Computed values

Calculations on Tl3In2I5 (C2/m) with HISS (remark: doubtful) yield a hole mass (harmonic mean over directions) of 0.383 m_e.
Calculations on the (010) surface plane of RhSbO4 (P2_1/c, #14) (6.9 Å slab) with PBEsol yield a computed smallest direct gap of 0.275 eV.
With r2SCAN+SOC, we obtain for substitutional In on the Sb site in Hf4SbAs2P (P-6m2, #187) (1-in-4 replacement) a density of states within about 0.4 eV of the Fermi level of 0.352 states/eV per atom.
Calculations on substitutional Sb on the Ca site (site 2 of 3) in Hf4Ca3SrO12 (Pm, #6) (1-in-6 replacement) with PBEsol yield a computed widest gap near the Fermi level of 2.305 eV and a computed gap between filled and empty levels of 0.694 eV.
Calculations on CdZnSe2 (Pmn21) with WC yield a computed band gap of 0.68 eV. When CdZnSe2 (alloy, F-43m) is measured, the band gap is 2.1 eV (experimental value quoted from Adachi's 2009 compilation).
With r2SCAN, we obtain for Al6RhIr5 (Cmmm, #65) a volume of 13.4 Å³/atom.
With LDA, we obtain for a neutral I-on-Cu antisite in CuI3 (P-1) (32-atom cell) a density of states within about 0.4 eV of the Fermi level of 0.577 states/eV per atom.
Calculations on the (110) surface plane of SnPdRhHf (F-43m, #216) (6.9 Å slab) with HSE06 yield a density of states within about 0.2 eV of the Fermi level of 0.425 states/eV per atom.
Calculations on the (11-20) surface plane of GaZr4PN2 (P-6m2, #187) (5.0 Å slab) with r2SCAN yield a work function of 3.46 eV.
With PBEsol, we obtain for the (110) surface plane of Zn2Sr3Ba (P4mm, #99) (8.3 Å slab) a surface energy of 0.50 J/m2.
Calculations on La2ZnO4 (C2/m) with HSE06 yield a formation energy of -2.92 eV/atom.
With optB88-vdW, we obtain for a neutral Mn monovacancy in MnRb3H5 (I4/mcm, #140) (36-atom simulation cell) (remark: not the ground state; doubtful: the cell, or its vacuum, may be too small for this result) a computed widest gap near the Fermi level of 0.956 eV and a computed gap between filled and empty levels of 0.956 eV.
With MACE-MPA-0 (machine-learned potential), we obtain for Al2In2PAs3 (Cmm2, #35) a formation energy of -0.37 eV/atom.
Calculations on the (100) surface of Cd4SSe2Te (I-42m) (9.2 Å film) with HISS (remark: doubtful: the cell's symmetry or starting geometry may have kept it from a lower structure) yield a computed band gap of 1.23 eV.
With r2SCAN, we obtain for Ta2Nb2N5 (Cm) a mean distance from Ta to its 6 nearest neighbours of 2.145 Å and a mean distance from Nb to its 6 nearest neighbours of 2.179 Å.
With rVV10, we obtain for substitutional P on the Se site (site 6 of 6) in TaSnTiSe6 (P3m1, #156) (1-in-24 replacement) (remark: doubtful) a substitution energy of 0.68 eV.
Calculations on V substituting for Ta in HfTaC2 (R-3m) (1 in 7) with PBEsol yield a substitution energy of 0.95 eV.
Calculations on substitutional Ag on the Si site in chalcopyrite magnesium silicon arsenide (1-in-16 replacement) with HSE06 yield a computed widest gap near the Fermi level of 0.957 eV, a computed gap between filled and empty levels of 0.494 eV, a net spin moment of the cell of 3 μB and a largest spin moment on one atom of 0.245 μB. In the lab, undoped MgSiAs2 (I-42d) shows a band gap of 1.83 eV.
With vdW-DF3-opt2, we obtain for a film, in (010) orientation, of Rh2Ti (thickness of about 8 Å, with substitution of the outermost Rh by Ir) a density of states within about 0.2 eV of the Fermi level of 0.875 states/eV per atom.
Calculations on a neutral vanadium antisite on the Au site in AuV4SiC2 (P-6m2, #187) (32-atom simulation cell) with r2SCAN+SOC yield a density of states within about 0.4 eV of the Fermi level of 0.669 states/eV per atom.
Calculations on Sc8P4SeS3 (Fmm2, #42) with PET-OMAD-S (machine-learned potential) yield a transverse speed of sound in a polycrystal of 4.051 km/s and an elastic Debye temperature of 511.1 K.
Calculations on Ti substituting for V in HfVS4 (P-3m1) (1 in 6) with r2SCAN+D3(BJ) yield a lattice constant a of 3.487 Å, a lattice constant c of 22.87 Å, a mean distance from the doped site to its 6 nearest neighbours of 2.443 Å and a change in volume per atom of 1.174 %.
With HSE06, we obtain for substitutional Co on the Ni site in NiCaBa3 (R-3m, #166) (1-in-7 replacement) a substitution energy of 1.74 eV.
Calculations on Cl substituting for S in LaCu2Bi2S2O4 (C2/m) (1 in 8) with SG4 (remark: doubtful: it includes the strain energy of another functional's geometry) yield a substitution energy of -0.86 eV.
Calculations on the (11-20) surface plane of Sn2Ni4YLa (P-6m2, #187) (6.5 Å slab) with PBEsol yield a density of states within about 0.2 eV of the Fermi level of 0.755 states/eV per atom.
Calculations on Cl substituting for S (site 2 of 3) in Mo3ReS6Te2 (Pmm2) (8.33% Cl) with r2SCAN+D3(BJ) yield a lattice constant a of 3.217 Å, a lattice constant b of 12.94 Å, a lattice constant c of 5.703 Å, a mean distance from the doped site to its 3 nearest neighbours of 2.534 Å and a change in volume per atom of 0.666 %.
Calculations on LuMnRuSi2 (I-4m2) with PBEsol yield a density of states within about 0.4 eV of the Fermi level of 0.522 states/eV per atom, a spin polarisation near the Fermi level of -22.56 %, a shear modulus (Hill average) of 79.28 GPa, a Young's modulus (Hill average) of 204.2 GPa, an elastic constant C11 of 240.4 GPa and an elastic constant C12 of 120.8 GPa.
Calculations on AlB2-type tungsten diboride (P6/mmm, #191) with SCAN yield a density of states within about 0.4 eV of the Fermi level of 0.441 states/eV per atom.
With PET-OMAD-S (machine-learned potential), we obtain for the (110) surface plane of Ru3Ta2La (P4/mmm, #123) (6.6 Å slab) a surface energy of 2.00 J/m2.
Calculations on the (110) surface plane of rock salt ruthenium monohydride (9.8 Å slab) with PET-MAD-S 1.6 (machine-learned potential) yield a surface energy of 2.65 J/m2.
Calculations on YRhGa (Pnma) with LDA yield a density of states within about 0.4 eV of the Fermi level of 0.613 states/eV per atom.
With PBEsol+D3, we obtain for a neutral Cl vacancy in Rb2LiLuCl6 (Fm-3m) (40-atom cell, from the pure elements) (remark: doubtful: it includes the strain energy of another functional's geometry) a formation energy of 5.14 eV.